DFT results

According to MACE-MPA-0 (machine-learned potential), NaKO [No. 64] (remark: without LO-TO splitting) has a highest optical phonon frequency at Γ of 361 cm-1.
At the DFT-PBEsol level, NiAu2AgIn [P3m1] (remark: without LO-TO splitting) shows a highest optical phonon frequency at Γ of 204 cm-1.
According to DFT-PBEsol, 4H-SiC (-0.5% biaxial strain in the (10-10) plane) has an average volume per atom of 10.3 Å3/atom. When unstrained SiC (R3m) is measured, the volume is 10.36 Å³/atom (diffraction).
At the DFT-PBEsol level, antiperovskite Co₄N (+3% biaxial strain in the (111) plane) shows an average DOS within approximately ±0.2 eV of the Fermi level of 1.338 states/eV per atom, a degree of spin polarisation around EF of -78.61 %, a highest spin moment of any atom of 1.947 μB, a strain energy per atom of 18.98 meV atom⁻¹ and an average in-plane stress (tensile positive) of 9.836 GPa. Experiment gives Co4N (Pm-3m) an ordered moment of 1.75 μB (film, for Co, 17 K, polarised neutron reflectivity at 0.5 T).
According to r²SCAN+D3(BJ)-ATM, AlPOTeSe₂ [No. 1] has a lowest ω_opt(Γ) (< 0 if imaginary) of 49.20 cm-1, a mean electronic dielectric constant ε∞ of 5.704 and a long-wavelength refractive index n∞ averaged over polarisation directions of 2.388.
At the DFT-HSE06 level, zinc-blende GaSb [F-43m] (remark: doubtful: it includes the strain energy of another functional's geometry) shows a formation energy per atom of -0.25 eV per atom. In experiments on GaSb (F-43m), the formation enthalpy is -41.8 kJ/mol (298 K).
At the SOGGA level, Ba2H3Br [P-3m1] shows a lowest ω_opt(Γ) (< 0 if imaginary) of 72.62 cm-1, a mean electronic dielectric constant ε∞ of 4.705, a long-wavelength refractive index n∞ averaged over polarisation directions of 2.169 and an extraordinary minus ordinary refractive index of -0.135.
According to PET-OMat-S (machine-learned potential), zinc-blende HgTe has an average volume per atom of 37.1 Å3/atom. Experiment gives HgTe (F-43m) a volume of 33.85 Å³/atom (diffraction).
According to PET-MAD-S 1.6 (machine-learned potential), FrBaF3 [R3c] has an average volume per atom of 25.9 Å3/atom.
According to DFT-PBEsol, WTaO₄ [No. 113] has a formation energy per atom of -2.31 eV per atom.
At the DFT-r2SCAN level, Zn₂BaGe₂ [No. 69] shows a total EPC strength λ of 0.366 and an electron mean free path λ (300 K) of 9.400 nm.
According to DFT-PBEsol, NaPVO₄ [No. 82] has an average volume per atom of 14.0 Å3/atom.
At the DFT-HSE06 level, ZrIrCoAl [F-43m] (+2.4% biaxial strain in the (001) plane) shows an average DOS within approximately ±0.2 eV of the Fermi level of 0.214 states/eV per atom, a degree of spin polarisation around EF of 99.98 %, a highest spin moment of any atom of 1.640 μB, a strain energy per atom of 14.10 meV atom⁻¹ and an average in-plane stress (tensile positive) of 6.235 GPa.
At the PET-OMat-S (machine-learned potential) level, Al₃Pd₂IrY₃ [No. 189] shows an isotropic shear modulus μ (Hill approximation) of 27.29 GPa, an E_Hill of 74.84 GPa, a single-crystal elastic constant C11 of 123.4 GPa, a single-crystal elastic constant C12 of 74.37 GPa, a single-crystal elastic constant C13 of 89.07 GPa and a single-crystal elastic constant C33 of 122.6 GPa.
At the DFT-r2SCAN level, Rb3LuCl6 [R-3] shows a mean electronic dielectric constant ε∞ of 2.377, a long-wavelength refractive index n∞ averaged over polarisation directions of 1.542 and an extraordinary minus ordinary refractive index of 0.005.
At the DFT-PBEsol level, LaSeF [Cmcm] shows a highest Γ-point phonon frequency of the simulation cell of 381.4 cm-1.